{"compound": "ThTiSi3", "space_group": "P63/mmc", "method": "DFT-r2SCAN", "average formation energy E_f for a vacancy set [eV]": 1.77}
{"compound": "FeSi-type rhenium monosilicide", "system": "(210) face", "method": "DFT-r2SCAN", "vacuum work function [eV]": 4.9}
{"compound": "Ga2TeS2", "space_group": "Cc, No. 9", "method": "r2SCAN+rVV10", "shear modulus G [GPa]": 22, "E-modulus [GPa]": 56}
{"compound": "ICl (iodine monochloride)", "space_group": "P21/c, No. 14", "method": "r2SCAN+rVV10", "volume per atom [A^3/atom]": 34, "experiment": "volume 35.72 Å³/atom (diffraction)"}
{"compound": "Pt2Gd5Sb", "space_group": "I4/mcm, No. 140", "method": "DFT-r2SCAN", "E_surf for the lowest-energy termination of the most easily formed face [J/m^2]": 0.76}
{"compound": "PbIF (lead fluoroiodide)", "space_group": "P4/nmm, No. 129", "system": "scheme: MBD-FI, parts: layers", "method": "HSE06+TS (on r2SCAN+rVV10's structures)", "exfoliation energy per unit area (HSE06+TS-vdW) [meV/Å²]": 15.0}
{"compound": "Mg15PbTe8S8", "space_group": "C2, No. 5", "system": "(20-3) face", "method": "DFT-r2SCAN", "surface energy [J/m^2]": 0.5}
{"compound": "V9Sc7O24", "space_group": "P1, No. 1", "system": "(1-31) face", "method": "r2SCAN+U+rVV10", "surface energy [J/m^2]": 1.4}
{"compound": "AgSbTe", "space_group": "Pnma", "method": "r2SCAN+rVV10, harmonic", "minimum optical phonon frequency at q = 0 (r2SCAN, imaginary given as negative) [cm^-1]": 13, "highest Γ-point phonon frequency without LO-TO splitting (r2SCAN) [cm^-1]": 182, "lowest cell-doubling phonon frequency (r2SCAN, negative if imaginary) [cm^-1]": 10, "max. imag. phonon freq. (r2SCAN, listed as negative, 0 if none) [cm^-1]": 0, "r²SCAN maximum phonon frequency ω_max [cm^-1]": 187, "centre of gravity of the r²SCAN vibrational density of states [cm^-1]": 100}
{"compound": "Sc8Te3", "space_group": "C2/m, No. 12", "method": "r2SCAN+rVV10", "volume per atom [A^3/atom]": 24}
{"compound": "GaGeO3", "space_group": "P-31m, No. 162", "method": "DFT-HSE06", "calculated direct gap Eg^dir [eV]": 4.00, "calculated Eg^SOC [eV]": 3.91, "ρ [g/cm3]": 5.08, "formation energy with respect to competing phases [meV atom⁻¹]": 33}
{"compound": "AgPd2", "space_group": "I4/mmm, No. 139", "system": "(103) face", "method": "DFT-r2SCAN", "surface energy [J/m^2]": 1.3}
{"compound": "BiAl7Ga8As8P8", "space_group": "P1, No. 1", "method": "HSEsol", "calculated VBM–CBM gap [eV]": 0.7}
{"compound": "HgCu2SiTe3S", "space_group": "Cm, No. 8", "method": "DFT-r2SCAN", "shear modulus G [GPa]": 24, "E-modulus [GPa]": 64}
{"compound": "CdLa2O4", "space_group": "C2/m, No. 12", "method": "DFT-HSE06", "volume per atom [A^3/atom]": 18}
{"compound": "Ga16Ge8OS7", "space_group": "P1", "system": "no spin", "method": "r2SCANh", "calculated VBM–CBM gap [eV]": 1.4}